{"compound": "H4Pb", "space_group": "Cmcm", "system": "same cell size and shape as SnH4", "method": "DFT-LDA", "density of states within about 0.2 eV of the Fermi energy [states/eV per atom]": 0.142}
{"compound": "OII-HfO2", "method": "rSCAN", "cell volume per atom [Å³/atom]": 9.7, "experiment": "HfO2 (P21/c): volume 11.53 Å³/atom (diffraction)"}
{"compound": "FeSb2", "space_group": "Pnnm", "method": "PET-OMat-S (machine-learned potential)", "cell volume per atom [Å³/atom]": 20.4, "experiment": "volume 20.32 Å³/atom (diffraction)"}
{"compound": "ordered SnS0.5Se1.5", "space_group": "P3m1", "method": "PBE+D3(BJ)", "density of states within about 0.2 eV of the Fermi energy [states/eV per atom]": 0.413}
{"compound": "Pd2SeS3", "space_group": "Pc", "system": "+1.6% biaxial strain in the (001) plane, other dimensions held", "method": "TPSS", "density of states within about 0.4 eV of the Fermi energy [states/eV per atom]": 0.162}
{"compound": "Fe3CoNi8", "space_group": "Pmmm", "method": "PET-OMat-S (machine-learned potential)", "GH [GPa]": 95.32, "Young's modulus E in the Hill approximation [GPa]": 240.8}
{"compound": "ordered W0.6Mo0.4Si2", "space_group": "C2/m", "system": "uniaxial [001] strain of +0.5%", "method": "vdW-DF-C09", "density of states within about 0.4 eV of the Fermi energy [states/eV per atom]": 0.118}
{"compound": "B8MnMo", "space_group": "P2/m", "method": "SevenNet-l3i5 (machine-learned potential)", "formation energy [eV/atom]": -0.21}
{"compound": "As2Ga3P", "space_group": "Imm2", "method": "DFT (PBE)", "calculated electronic band gap [eV]": 0.59}
{"compound": "Co2Fe2Ni3Pt", "space_group": "P4mm", "method": "MACE-MPA-0 (machine-learned potential)", "remark": "without LO-TO splitting", "top zone-centre optical mode [cm^-1]": 234}
{"compound": "Hf2SnO6", "space_group": "Immm", "method": "SevenNet-0 (machine-learned potential)", "lowest zone-center optical phonon frequency (negative if imaginary) [cm^-1]": -137.4}
{"compound": "Al4NPSb2", "space_group": "R3m", "method": "DFT (PBEsol)", "formation energy [eV/atom]": -0.14}
{"compound": "CNa2SV", "space_group": "P-6m2", "method": "DFT (PBEsol)", "density [g/cm^3]": 2.449, "average nearest-neighbor distance [angstrom]": 2.371, "cell parameter a [angstrom]": 3.359, "lattice parameter c [angstrom]": 9.783, "average distance from the Na site to its 4 nearest neighbors [angstrom]": 2.762}
{"compound": "ordered Si0.5Ge0.25Sn0.25", "space_group": "R3m", "method": "GFN1-xTB (tight binding)", "cell volume per atom [Å³/atom]": 24.6}
{"compound": "AuZn2", "space_group": "I4/mmm", "method": "DFT (PBEsol)", "density [g/cm^3]": 12.11, "average nearest-neighbor distance [angstrom]": 2.697, "cell parameter a [angstrom]": 3.299, "lattice parameter c [angstrom]": 8.256, "average distance from the Zn site to its 14 nearest neighbors [angstrom]": 2.882}
{"compound": "PbSnS2", "space_group": "R-3m", "method": "DFT (PBEsol)", "C44 [GPa]": 52.20, "isotropic Poisson ratio (VRH)": 0.265, "longitudinal sound speed in the polycrystalline material [km/s]": 3.999, "polycrystalline shear wave velocity [km/s]": 2.262, "elastic-constant Debye temperature TD [K]": 257.2}